Computed values

SrFeO2 (P4/mmm, tetragonal), under biaxial strain of +2.4% in the (001) plane, other dimensions fixed; PET-OMat-S (machine-learned potential); elastic strain energy: 15.50 meV per atom; average in-plane stress (tensile positive): 7.051 GPa
PbTiO3 (P4mm, tetragonal); PBEsol; calculated minimum direct band gap: 1.910 eV
AgCuF4 (P21/c, monoclinic), +2.4% shear deformation between [001] and [010]; PET-OMat-S+D3(BJ) (machine-learned potential); elastic strain energy: 0.150 meV per atom; τ: 0.156 GPa
ZrSiO4 (F-43m), at 1.5 GPa; HSE06@PBE; calculated E_gap: 6.49 eV; vs experimental value: ZrSiO4 (I41/amd) at ambient pressure: band gap = 7.1 eV (estimate from synchrotron-excited luminescence spectra)